Computed values

| Compound | Symmetry | Case | measured | Functional | Remark | Result |
|---|---|---|---|---|---|---|
| TiCl2 | Fmm2 | +0.5% biaxial strain in the (010) plane | - | r²SCAN+D3(BJ) | - | volume 19.3 Å³/atom |
| Ag2CuAu2 | I4mm | - | - | r²SCAN+rVV10 | - | volume 15.9 Å³/atom |
| ScTa2Ga4 | I4/mmm | on the lattice of ScV2Ga4 | - | MACE-MPA-0 (machine-learned potential) | - | elastic constant C44 71.66 GPa; Poisson's ratio (Hill average) 0.340; longitudinal speed of sound in a polycrystal 5.829 km/s; transverse speed of sound in a polycrystal 2.870 km/s; elastic Debye temperature 384.6 K |
| Mg2CdZnS4 | P3m1 | P3m1 order with 10% unlike pairs | - | PBEsol | - | volume 22.2 Å³/atom |
| Sn2GePb5 | Amm2 | - | - | PBEsol | - | density of states within about 0.2 eV of the Fermi level 0.222 states/eV per atom |
| TaV3Pt4 | Pmm2 | - | - | PBEsol | - | volume 14.8 Å³/atom |
| COSe | R3m | - | - | PBEsol+D3(BJ) | - | elastic constant C33 57.96 GPa; elastic constant C44 4.11 GPa; Poisson's ratio (Hill average) 0.250 |
| V5CoSi2 | P-4m2 | - | - | PET-OMat-S (machine-learned potential) | - | lowest optical phonon at the zone centre (negative if imaginary) 175.6 cm⁻¹ |
| Cu2SiSe3 | P21/c | - | - | M11 | doubtful: the k-points may have missed a band edge, or a crossing of bands | theoretical band gap 6.50 eV |
| Y2AsBi | P4/mmm | - | - | MS-B86bl | - | volume 28.2 Å³/atom |
| rutile NiF2 | P42/mnm | - | ordered moment 2 μB (rutile, for Ni) | r²SCAN | not the ground state | hole mass (harmonic mean over directions) 4.226 m_e; largest spin moment on one atom 1.772 μB |
| ThSi2-type BaGe2 | I41/amd | - | - | MACE-MPA-0 (machine-learned potential) | - | shear modulus (Hill average) 17.87 GPa; Young's modulus (Hill average) 47.56 GPa; elastic constant C11 69.84 GPa; elastic constant C12 30.44 GPa; elastic constant C13 36.79 GPa; elastic constant C33 75.53 GPa |
| C12Cl8N4O2 | C2/m | - | - | r²SCANh | - | theoretical smallest direct gap 1.821 eV |
| Ag6SbPTe6 | R3m | - | - | r²SCAN | - | volume 28.8 Å³/atom |
| Hf4NiAs | P4/mcc | - | - | BEEF-vdW | - | theoretical band gap 0.00 eV |
| ordered Ga0.5Al0.5N | P3m1 | P3m1 order with 12% unlike pairs | - | r²SCAN | - | formation energy -1.18 eV/atom |
| Mg2Sc2Nb | I4/mmm | - | - | revTPSS | - | density of states within about 0.2 eV of the Fermi level 0.968 states/eV per atom |
| Hf3Ti3GeSi2 | P-62m | - | - | r²SCAN | - | elastic constant C33 206.1 GPa; elastic constant C44 116.0 GPa; Poisson's ratio (Hill average) 0.238; longitudinal speed of sound in a polycrystal 5.654 km/s; transverse speed of sound in a polycrystal 3.315 km/s; elastic Debye temperature 423.2 K |
| MgZn6S6Se | R3m | at 1 GPa | - | PBEsol | - | volume 19.9 Å³/atom |
| Sn2BiSbTe5 | P1 | P1 order with 33% unlike pairs | - | PET-OMat-S (machine-learned potential) | - | formation energy -0.20 eV/atom |
| Sr2OTe | P4/nmm | at 2 GPa | - | PBEsol | - | mean electron effective mass 0.33 m_e |
| monoclinic zirconium dioxide | P21/c | -3% uniaxial strain along [001] | - | r²SCAN | doubtful | hole mass (harmonic mean over directions) 2.197 m_e |
| Sn3Se4Te2 | P3m1 | - | - | optB88-vdW | - | density of states within about 0.2 eV of the Fermi level 0.492 states/eV per atom |
| TaTiSi3C5 | Cm | - | - | PET-OMAD-S (machine-learned potential) | - | volume 11.6 Å³/atom |
| PuRh3 | Pm-3m | - | volume 16.11 Å³/atom (diffraction) | HSE06 | - | volume 15.7 Å³/atom |
| ZrVSi | P-62m | - | - | PBEsol+DMFT | - | largest lasting moment of a d shell in the paramagnet 0.893 μB; largest instantaneous moment of a d shell 2.094 μB; mass enhancement of the quasiparticles 1.769 |
| MoCoPt2 | Pmm2 | spins up-up-down-down | - | HISS | - | net magnetic moment 0.00 μB/atom |
| CoAg | R-3m | at 2 GPa | - | HSE06 | - | density of states within about 0.2 eV of the Fermi level 0.473 states/eV per atom; spin polarisation near the Fermi level -54.31 %; largest spin moment on one atom 2.206 μB |
| FeCo2Al4 | I4/mmm | - | - | PBEsol | - | bulk modulus 161 GPa |
| UMn2Ge2 | I4/mmm | +2.4% biaxial strain in the (001) plane | - | PBEsol | - | density of states within about 0.2 eV of the Fermi level 1.829 states/eV per atom; spin polarisation near the Fermi level 56.96 %; largest spin moment on one atom 1.769 μB; energy relative to the unstrained cell 13.37 meV/atom; mean in-plane stress, positive in tension 5.220 GPa |
| MnFeCo4Ga2 | R-3m | R-3m order with 50% unlike pairs | - | BEEF-vdW | doubtful: it includes the strain energy of another functional's geometry | energy relative to the R-3m order with 100% unlike pairs 43.27 meV/atom |
| Au3TaTe4 | P-42m | +2% biaxial strain in the (001) plane | - | r²SCAN | - | volume 29.6 Å³/atom |